Calculated properties

cobalt phosphorus trisulfide (C2/m) by LAK → average volume per atom 20.4 A^3/atom
cesium lutetium selenide CsLu7Se11 (Cmce) by PBE0 → theoretical E_gap 3.06 eV
hafnium silicide Hf3Si2 (P4/mbm) by HSE06+D3 → average volume per atom 17.3 A^3/atom
α-bismuth ferrite by hybrid DFT (HSE06) → G (polycrystalline average) 35.8 GPa, isotropic Young's modulus 95.5 GPa, ν (polycrystalline) 0.335, C11 217 GPa, C12 106 GPa, C13 31.9 GPa; vs measured: C11 215 GPa (by acoustic pump-probe spectroscopy, on a single crystal)
zinc-blende ZnTe by BEEF-vdW → cell length a 6.231 Å; vs measured: a = 6.09 Å (zincblende, 300 K)
rock-salt CaTe (Fm-3m) by r²SCAN+rVV10, Reuss's bound at 300 K → bulk modulus K 40 GPa; vs measured: bulk modulus 42 GPa (rock-salt)
hcp yttrium by HSEsol → G (polycrystalline average) 30.8 GPa, isotropic Young's modulus 74.8 GPa, ν (polycrystalline) 0.213, C11 87.7 GPa, C12 30.8 GPa, C13 17.3 GPa; vs measured: shear modulus 25.5 GPa (α), Young's modulus 64.8 GPa (hcp), Poisson's ratio 0.246 (hcp), C11 77.9 GPa, C12 28.5 GPa (hcp, single crystal, 350 K), C13 21 GPa (hcp, single crystal, 350 K)
V5Si3 (I4/mcm) by DFT (PBE) → average volume per atom 13.1 A^3/atom; vs measured: volume 13.21 Å³/atom (diffraction)